First-principles data

Crystal	Space group	measured	Functional	Remark	Result
Co<sub>3</sub>Al<sub>2</sub>Si<sub>3</sub>O<sub>12</sub> garnet	-	a = 11.459 Å (diffraction)	r2SCANh	-	lattice constant a 11.414 angstrom
orthorhombic CaGa<sub>2</sub>O<sub>4</sub> (calcium gallium oxide)	Pna2<sub>1</sub>	a = 10.189, b = 7.725, c = 9.032 Å (diffraction, on the paper's own axes)	r2SCAN+D4	-	lattice constant a 10.306 angstrom; b-axis length 7.681 angstrom; c-axis lattice parameter 9.099 angstrom
orthorhombic Ag<sub>2</sub>Nb(S<sub>2</sub>)(P<sub>2</sub>S<sub>6</sub>)	Pnma	a = 12.219, b = 26.372, c = 6.752 Å (diffraction, on the paper's own axes)	r2SCAN+D3	-	lattice constant a 12.185 angstrom; b-axis length 26.483 angstrom; c-axis lattice parameter 6.738 angstrom
tetradymite-type Sb<sub>2</sub>Te<sub>2</sub>Se	-	a = 4.188, c = 29.937 Å (302 K, diffraction)	BLYP	it relaxed far from the starting structure	lattice constant a 4.359 angstrom; c-axis lattice parameter 49.791 angstrom
Tl-2212 (Tl<sub>2</sub>Ba<sub>2</sub>CaCu<sub>2</sub>O<sub>8</sub>)	-	a = 3.855, c = 29.31 Å (Tl-2212, polycrystal, powder X-ray diffraction)	SCAN	-	lattice constant a 3.849 angstrom; c-axis lattice parameter 29.824 angstrom
cubic AlN	F-43m	a = 4.38 Å (zincblende, 298 K)	rev-vdW-DF2	-	lattice constant a 4.391 angstrom
tetragonal LaAgSb<sub>2</sub> (lanthanum silver antimonide)	P4/nmm	a = 4.391, c = 10.848 Å (tetragonal ZrCuSi2-type, powder XRD)	BEEF-vdW	-	lattice constant a 4.476 angstrom; c-axis lattice parameter 10.976 angstrom
KAg2PS4	I-42m	a = 6.598, c = 8.155 Å (single crystal, 293 K, single-crystal X-ray diffraction)	r2SCAN+D3	-	lattice constant a 6.617 angstrom; c-axis lattice parameter 8.049 angstrom
tetragonal PtHg<sub>2</sub> intermetallic	P4/mmm	a = 4.68, c = 2.91 Å	MS2	-	lattice constant a 4.716 angstrom; c-axis lattice parameter 2.922 angstrom
monoclinic CrP<sub>4</sub> (chromium phosphide)	C2/c	a = 5.192, b = 10.761, c = 5.77 Å (powder X-ray diffraction, on the paper's own axes)	vdW-DF3-opt2	-	lattice constant a 5.190 angstrom; b-axis length 10.720 angstrom; c-axis lattice parameter 5.688 angstrom; lattice angle β 110.30 degrees
MnP-type NiSi	Pnma	a = 5.15, b = 3.35, c = 5.6 Å (powder, X-ray diffraction, on the paper's own axes)	r2SCAN+rVV10	-	lattice constant a 5.094 angstrom; b-axis length 3.349 angstrom; c-axis lattice parameter 5.541 angstrom
hexagonal Lu<sub>5</sub>Si<sub>3</sub> (lutetium silicide)	P6<sub>3</sub>/mcm	a = 8.21 Å	DFT-r2SCAN	-	lattice constant a 8.202 angstrom; c-axis lattice parameter 6.144 angstrom
orthorhombic CsSc(SeO<sub>3</sub>)<sub>2</sub>	Pnma	a = 17.48, b = 5.604, c = 6.992 Å (298 K, diffraction, on the paper's own axes)	DFT (LDA)	-	lattice constant a 17.157 angstrom; b-axis length 5.566 angstrom; c-axis lattice parameter 6.726 angstrom
orthorhombic RuGa<sub>2</sub> intermetallic	Fddd	a = 8.19, c = 8.712 Å (orthorhombic TiSi2 type, ceramic, powder XRD, on the paper's own axes)	r2SCANh	-	lattice constant a 4.709 angstrom; b-axis length 8.156 angstrom; c-axis lattice parameter 8.663 angstrom
tetragonal HfAu<sub>2</sub> intermetallic	I4/mmm	a = 3.52 Å (MoSi2 type)	r2SCAN0	-	lattice constant a 3.538 angstrom; c-axis lattice parameter 8.716 angstrom
triclinic BaPd(IO<sub>3</sub>)<sub>4</sub>	P1	-	vdW-DF3-opt2	-	lattice constant a 5.688 angstrom; b-axis length 7.265 angstrom; c-axis lattice parameter 7.966 angstrom; lattice angle α 105.66 degrees; lattice angle β 93.28 degrees; unit-cell parameter γ 112.77 degrees